{"compound": "B1 lead monotelluride", "measured": "shear modulus = 23.1 GPa, Young's modulus = 54.1 GPa (rock salt, ultrasonic sound velocity), C11 = 107.95 GPa (altaite, 298 K), C12 = 7.7 GPa (300 K), C44 = 13.43 GPa (altaite, 298 K)", "method": "DFT (PBE)", "shear modulus (Hill average) [GPa]": 24.25, "Young's modulus (Hill average) [GPa]": 60.16, "elastic constant C11 [GPa]": 104.9, "elastic constant C12 [GPa]": 5.52, "elastic constant C44 [GPa]": 14.33}
{"compound": "monoclinic SnSi₃O₈", "space_group": "C2, No. 5", "method": "DFT (PBEsol)", "shear modulus (Hill average) [GPa]": 22.55, "Young's modulus (Hill average) [GPa]": 38.71}
{"compound": "MgCr2O4", "space_group": "I41/amd", "method": "PET-OMat-S+D3(BJ) (machine-learned potential)", "remark": "doubtful", "shear modulus (Hill average) [GPa]": 82.05, "Young's modulus (Hill average) [GPa]": 212.3, "Poisson's ratio (Hill average)": 0.294, "longitudinal speed of sound in a polycrystal [km/s]": 8.123, "transverse speed of sound in a polycrystal [km/s]": 4.390, "elastic Debye temperature [K]": 661.7}
{"compound": "wurtzite indium monoantimonide", "space_group": "P6₃mc, No. 186", "measured": "InSb (F-43m): shear modulus = 22.1 GPa (isotropic average of measured elastic constants); InSb (zincblende, F-43m): Young's modulus = 61.9 GPa (isotropic polycrystal average)", "method": "DFT (r2SCAN)", "shear modulus (Hill average) [GPa]": 21.50, "Young's modulus (Hill average) [GPa]": 55.12, "elastic constant C11 [GPa]": 74.55, "elastic constant C12 [GPa]": 31.00, "elastic constant C13 [GPa]": 20.20, "elastic constant C33 [GPa]": 86.63}